r2SCAN+rVV10 predicts that the (01-1) surface plane of TaTe2Cl6 (space group P-1) has a surface energy σ of 0.16 J/m^2.
r2SCAN predicts that NbTaHfC3 (space group Imm2) has a volumetric mass density of 11.69 g/cm^3, a decomposition energy (negative if stable) of 10 meV atom⁻¹, a cohesive energy per atom of 8.09 eV/atom and a DOS(EF) of 0.28 per eV per atom.
r2SCAN predicts that Nd2AgHg3 (space group Fmmm) (remark: 4f moments left out; the magnetic order is undecided) has a net magnetic moment μ of 0.04 μB/atom.
r2SCAN+U+rVV10 gives Cu6Al7GeO16H (space group Pm) a cell volume per atom of 9.8 Å³/atom.
LDA gives the (001) surface of Sr2Pt5B2 (space group P4/mmm) a surface energy σ of 1.03 J/m^2.
r2SCAN gives Ca3AsN (space group Cmcm) a formation energy of -1.13 eV/atom.
r2SCAN predicts that the (10-1) surface of Mg2Ni3O6 (space group C2/m) has an IP of 5.01 eV.
r2SCANh predicts that Ga7BiAg16B8O32 (space group I-4) has a computed bandgap of 1.21 eV.
r2SCAN+D4 predicts that TeO2F2 (space group P21/c) has a cell volume per atom of 12.5 Å³/atom.
r2SCAN+rVV10 predicts that Ca4Sb2Te (space group I-42d) has a formation energy of -1.44 eV/atom.
HSE06 gives Pt3Zn2O8 (space group P4332) a computed lowest direct bandgap of 2.48 eV.
r2SCAN gives the (350) surface plane of TiTl2O3 (space group P21/m) a surface energy σ of 0.26 J/m^2.
the study of a defect (r2SCAN, against HSE06's band edges) predicts that H at an interstitial site (H(i)) in Be4LiNa3Sb4 (space group P-3m1) has a defect formation energy at mid-gap under the most favorable growth conditions of 0.91 eV.
PBEsol predicts that Zr20Y17N40 (space group R-3m) has a shear modulus G of 106 GPa and an E-modulus of 265 GPa.
r2SCAN gives W2C (space group Pnnm) a volumetric mass density of 16.91 g/cm^3, a decomposition energy (negative if stable) of 116 meV atom⁻¹, a cohesive energy per atom of 7.85 eV/atom and a DOS(EF) of 0.47 per eV per atom. Experimentally, W2C (close-packed hexagonal, P63/mmc) has a density of 17.2 g/cm³. Experimentally, W2C (hexagonal) has a cohesive energy of 8.44 eV per atom (atomization energy from thermochemical data at 298 K).
r2SCAN+D4 predicts that Bi3SbTe6 (space group R-3m) has a bulk modulus K of 27 GPa.
the study of adsorption in HSE06+D4 (starting from r2SCAN's structures) predicts that the (100) surface plane of A15 Mo3Ge has a ΔE_H* (HSE06+D4) of -1.09 eV, a ΔE_N* (HSE06+D4) of -1.39 eV and an E_ads(H) − E_ads(N) (HSE06+D4) of 0.30 eV.
HSE06 gives Be2Ac2O5 (space group C2/c) a computed lowest direct bandgap of 5.82 eV and a computed Eg (with SOC) of 5.79 eV.
r2SCAN+U gives the (-112) surface plane of FeK2GeSi2O9 (space group P-1) (on: anion) an energy of adsorption Ead of H bound to an anion of -2.87 eV.
r2SCAN gives FeTiN2 (space group Pmma) a bulk modulus K of 198 GPa.
r2SCAN gives SrRb3IO6 (space group C2/c) an elongation of the equilibrium crystal habit of 1.36, a Wulff shape flatness of 1.44, a Wulff area fraction of the main facet family of 37 %, a weighted surface energy of the Wulff shape of 0.43 J/m^2, a 5 nm particle formation energy of -1.490 eV/atom and an equilibrium crystal shape (ECS) sphericity Ψ of 0.86.
a hybrid's calculation of manganese's light (HSE06 ΔSCF on r2SCAN+U's structure, scaled to measurement) predicts that Ca3Sr2F10 (space group R-3m) (ion: Mn2+) has an emission energy Eem of Mn²⁺ of 2.48 eV.
r2SCAN predicts that the (02-1) surface plane of CuP15 (space group P-1) has a surface energy σ of 0.14 J/m^2.
HSE06 gives Ir2YO6 (space group P-31m) a computed bandgap of 0.81 eV.
r2SCAN+rVV10 gives the (110) surface plane of MoTa2N5 (space group Cmcm) a surface energy σ of 1.27 J/m^2.
RPBE gives the (001) surface of SrTiN2 (space group P4/nmm) an E_ads(N) from RPBE of 1.22 eV.
r2SCAN gives Pd5Si2 (space group C2/c) a bulk modulus K of 166 GPa.
r2SCAN gives Zr3FeAl5 (space group P-3m1) a cell volume per atom of 17.2 Å³/atom.
r2SCAN gives TiSr20O21 (space group P-3) a cell volume per atom of 16.8 Å³/atom.
HSE06 gives Sn2KRbO3 (space group P213) a computed bandgap of 1.93 eV.
r2SCAN predicts that Zr8Si2C7 (space group R-3m) has a cell volume per atom of 14.1 Å³/atom.
r2SCAN predicts that the (011) surface of BiAsO3 (space group P212121) has an IP of 5.67 eV.